DFT results

According to LDA, boron nitride (P6₃/mmc, hexagonal) has a bulk elastic modulus of 155 GPa. In experiments on it, the bulk modulus is 36.5 GPa (hexagonal).
According to PBEsol, ordered Hf₀.₂₅Ti₀.₇₅O₂ (C2/m, monoclinic) has a V/N of 10.8 A^3/atom.
According to EAM (force field), W7Mo (C2/m) (-1.6% uniaxial strain along [010]) has an E_strain of 5.081 meV per atom and a tension-positive uniaxial stress of -6.379 GPa.
At the optB88-vdW level, trigonal tellurium shows a shear modulus (VRH average) of 25.01 GPa, a VRH Young's modulus of 63.35 GPa, an elastic constant C11 of 66.35 GPa, an elastic constant C12 of 16.82 GPa, an elastic constant C13 of 46.28 GPa and an elastic constant C33 of 93.45 GPa. In the lab, Te (P3121) shows a shear modulus of 16 GPa (trigonal), a Young's modulus of 41 GPa, a C11 of 32.57 GPa (single crystal), a C12 of 9 GPa (single crystal, 293 K, ultrasonic), a C13 of 24.9 GPa (trigonal, single crystal, constant electric field) and a C33 of 72.2 GPa (single crystal, 295 K, sound velocity).
According to PBE, Mg2SiO4 (I4/mmm) has a V/N of 9.4 A^3/atom. Experimentally, Mg2SiO4 (Pnma) has a volume of 10.37 Å³/atom (diffraction).
At the PET-OMat-S (machine-learned potential) level, Mn₂FeNi₃ (Pmmm, orthorhombic) shows a lowest optical phonon frequency at Γ (imaginary shown as negative) of 112.5 1/cm.
According to MS2, AgAl₄ (I4/mmm, tetragonal) has a D(E) averaged from about 0.2 eV below to about 0.2 eV above EF of 0.320 states/eV per atom.
At the LAK level, NaLuPd₆O₈ (Pm3̄, cubic) shows a V/N of 12.5 A^3/atom.
According to HSE06@PBE, zinc-blende GaAs (F-43m) (+1.5% biaxial strain in the (001) plane) has a theoretical band-gap energy of 0.98 eV. In experiments on unstrained GaAs (F-43m), the band gap is 1.43 eV (bulk).
At the rev-vdW-DF2 level, PbTi₂SnS₆ (P4/mmm, tetragonal) (remark: doubtful: it includes the strain energy of another functional's geometry) shows a heat of formation of -0.89 eV atom⁻¹.
According to PET-OMat-S (machine-learned potential), PbCdSnTe₃ (Cm, monoclinic) has a bulk elastic modulus of 22 GPa.
At the GFN1-xTB (tight binding) level, tin (P6₃/mmc, hexagonal) (+1.6% (112̄0) biaxial strain) shows an E_strain of 4.894 meV per atom and an average in-plane stress (σxx + σyy)/2 (tensile > 0) of 1.398 GPa.
According to PBEsol, ordered ScIn₀.₅Ga₀.₅S₃ (R3, rhombohedral) (remark: doubtful) has a CBM effective mass of 1.06 m0.
According to r²SCAN, ordered Mg₁.₅Zn₁.₅Al₂N₄ (C2, monoclinic) (under uniaxial strain of +1.5% in the [010] direction) has a unit cell dimension a of 10.69 Å, a cell length b of 6.882 Å, a lattice constant c of 5.472 Å, a density of 4.036 g/cm3, a mean distance to the closest neighbouring atom of 1.947 Å and a shortest Mg–X distance (X in the first shell) of 2.077 Å.
According to PBE, a two-dimensional crystal of yttrium chloride (in-plane strain: +0.75%, biaxial) (remark: doubtful) has a directionally averaged hole effective mass (harmonic mean) of 1.615 m0.
At the MACE-MPA-0 (machine-learned potential) level, Ag₃Cu₂NiSn₂ (R3m, rhombohedral) shows a V/N of 16.8 A^3/atom.
At the PBE+D3(BJ) level, antimony telluride (R3̄m, rhombohedral) (+1.5% (0001) biaxial strain) shows a V/N of 31.9 A^3/atom. In the lab, unstrained Sb2Te3 (R-3m) shows a volume of 31.97 Å³/atom (302 K, diffraction).
At the PET-OMat-S (machine-learned potential) level, HfNbO4 (P-4m2) (remark: without LO-TO splitting) shows an ω_max(Γ) of 626 1/cm.
According to PBEsol, Ag₅LiF₆ (P3̄m1, trigonal) (fixed Na₅LiF₆ cell) (remark: doubtful) has a D(E) averaged from about 0.4 eV below to about 0.4 eV above EF of 0.137 states/eV per atom.
According to PBEsol, WMo₅ (P2/m, monoclinic) (under uniaxial strain of -0.5% in the [100] direction) has a largest Mo–ligand distance in the first coordination shell of 2.723 Å and an average Poisson strain of 0.165 %.
According to PET-OMAD-S (machine-learned potential), TaVC₂ (P6̄m2, hexagonal) has a bulk elastic modulus of 316 GPa.
At the MS2 level, CoFePt₃Ni₃ (P4̄m2, tetragonal) shows a D(E) averaged from about 0.2 eV below to about 0.2 eV above EF of 0.502 states/eV per atom, a degree of spin polarisation around EF of -40.42 % and a largest single-site spin moment (m_max) of 3.244 Bohr magnetons.
At the PBE level, a two-dimensional crystal of thallium iodide (in-plane strain: +1%, biaxial) shows a mean distance to the closest neighbouring atom of 3.324 Å, a z_max − z_min of the atomic positions of 3.326 Å, a shortest Tl–X distance (X in the first shell) of 3.324 Å and a largest Tl–ligand distance in the first coordination shell of 3.577 Å.
According to PET-OMat-S (machine-learned potential), Ag₂CuSn (P2₁/m, monoclinic) (-1.2% (001) biaxial strain) has a V/N of 17.8 A^3/atom.
According to PBE, ordered In₀.₅Ga₀.₅ (I4̄m2, tetragonal) (fixed PbGa cell) has a mean distance to the closest neighbouring atom of 2.973 Å and a mean distance d_avg of the 6 nearest atoms from the In site of 3.058 Å.
According to HSE06@PBE, a two-dimensional crystal of indium monotelluride has a theoretical lowest direct bandgap of 2.339 eV.
At the r²SCAN level, magnesium metastannate (R32, rhombohedral) (remark: doubtful) shows a directionally averaged hole effective mass (harmonic mean) of 2.190 m0.
According to r2SCAN+D3(BJ), W₂TiMoSe₈ (Pmm2, orthorhombic) (+2% (010) biaxial strain) has a unit cell dimension a of 3.396 Å, a cell length b of 12.79 Å, a lattice constant c of 5.929 Å, a density of 7.375 g/cm3, a mean distance to the closest neighbouring atom of 2.543 Å and a shortest W–X distance (X in the first shell) of 2.533 Å.
According to PBE, lanthanum indate (R3̄c, rhombohedral) (under uniaxial strain of +1% in the [0001] direction) has a theoretical band-gap energy of 2.68 eV.
According to PBE, ScAlBN3 (P3m1) has a V/N of 10.4 A^3/atom.
According to WC, K₂Ta₂P₃Cl₃ (Amm2, orthorhombic) has a heat of formation of -0.71 eV atom⁻¹.
According to r2SCAN+rVV10, Th₂PtAu₃ (P6̄m2, hexagonal) has a D(E) averaged from about 0.2 eV below to about 0.2 eV above EF of 0.692 states/eV per atom.